DFT results

Compound  Space group  System  Method  Remark  Result  observed
La2NiGaC  P4/mmm  -  PBEsol  -  (ρλ)_ab 21.41 10⁻¹⁶ Ω m²; ρλ along the c-axis 9.919 10⁻¹⁶ Ω m²; Poisson's ratio ν<sub>H</sub> in the Hill approximation 0.315; isotropic aggregate V<sub>P</sub> 4.537 km/s; transverse wave speed c<sub>T</sub> in a polycrystalline solid 2.356 km/s; Θ<sub>D</sub> (elastic) 286.6 K  -
In<sub>2</sub>Ga<sub>5</sub>P<sub>3</sub>Bi<sub>4</sub>  R3m  -  PET-OMat-S (machine-learned potential)  -  mean atomic volume 29.5 A^3/atom  -
Zr<sub>4</sub>Ti<sub>3</sub>NbGe<sub>4</sub>  I-42m  -  PBEsol  -  density of states N(E) averaged over approximately E<sub>F</sub> ± 0.4 eV 0.741 states/eV per atom; Hill shear modulus 63.02 GPa; isotropic Young's modulus in the Voigt–Reuss–Hill (VRH) scheme 164.8 GPa; highest Γ-point phonon frequency of the simulation cell 324.0 cm⁻¹; enthalpy of mixing ΔH<sub>mix</sub> from the P4/nmm end members ZrTiGe and ZrNbGe -5.866 meV/atom; Poisson's ratio ν<sub>H</sub> in the Hill approximation 0.307  -
Cd3ZnSe4  R3m  -  PBEsol  -  softest optical mode frequency at q = 0 (negative if unstable) 28.18 cm⁻¹  -
MgAg2SnSe3Te  Cm  -  HSE06  -  average electron effective mass 0.13 m_0  -
MnZn2CoSe4  P-42m  -0.75% uniaxial strain along [001]  HSE06  -  mean transverse normal strain 0.168 %  -
Sc4NO3  Pm-3m  -  HSE06  without LO-TO splitting  maximum zone-center phonon frequency (no LO-TO splitting) 506 cm⁻¹  -
HgZn3Se2Te2  Pm  -  HSE06  -  theoretical band gap 0.97 eV  -
CsYHgSe<sub>3</sub>  Cmcm  -  r²SCAN50  -  mean atomic volume 31.5 A^3/atom  volume = 30.65 Å³/atom (153 K, diffraction)
3R-WS2  R3m  at 1 GPa  HSEsol  -  theoretical minimum direct energy gap 2.348 eV  WS2 (3R, R3m) at ambient pressure: smallest direct gap = 2.06 eV (77 K, A exciton transition energy, exciton binding not added)
NiSiGe  Pmn21  on the lattice of PtSiGe  PBEsol  -  density of states N(E) averaged over approximately E<sub>F</sub> ± 0.2 eV 0.470 states/eV per atom  -
LaPtI  P-3m1  biaxial ε<sub>∥</sub> = +1.5%, (0001) plane  rVV10  -  softest optical mode frequency at q = 0 (negative if unstable) 43.19 cm⁻¹  -
Ta<sub>3</sub>V  P2/m  -  r2SCAN  -  density of states N(E) averaged over approximately E<sub>F</sub> ± 0.2 eV 1.435 states/eV per atom; average v<sub>F</sub> 3.724 10⁵ m/s; orientationally averaged unscreened plasma frequency 7.219 eV; ρ<sub>0λ</sub> averaged over transport directions 4.922 10⁻¹⁶ Ω m²  -
CsInTe<sub>2</sub>  I-4m2  -  PET-OMat-S (machine-learned potential)  -  Hill shear modulus 11.05 GPa; isotropic Young's modulus in the Voigt–Reuss–Hill (VRH) scheme 27.75 GPa; elastic stiffness coefficient c<sub>11</sub> 47.24 GPa; elastic stiffness coefficient c<sub>12</sub> 1.94 GPa; elastic stiffness coefficient c<sub>13</sub> 10.73 GPa; elastic stiffness coefficient c<sub>33</sub> 30.12 GPa  -
Cu2InGaTe4  I-4  +2.25% biaxial strain in the (110) plane  MACE-MPA-0 (machine-learned potential)  -  energy difference ΔE with respect to the unstrained lattice 7.916 meV/atom; half-trace of the in-plane stress tensor (compression negative) 1.851 GPa  -
CuInAg  P2<sub>1</sub>/m  -  r²SCAN+SOC  -  mean atomic volume 16.9 A^3/atom  -